Computed values

Measurements on Ca5Si2O8(SO4) (Pnma) find a volume of 13.44 Å³/atom (diffraction).
Q: What does r2SCAN give for Ca5Si2O8(SO4) (Pnma)?
A: The volume is 13.3 Å³/atom.

Q: What does r2SCAN give for MgGaN (P4/nmm)?
A: The volume is 12.5 Å³/atom.

Task: estimate the r2SCAN+rVV10 result for SrCaTe2 (R-3m).
Answer: volume 34.4 Å³/atom

Experiment gives Ba2SnS3F2 (Pnma) a volume of 23.65 Å³/atom (diffraction).
Task: estimate the r2SCAN result for Ba2SnS3F2 (Pnma).
Answer: volume 24.0 Å³/atom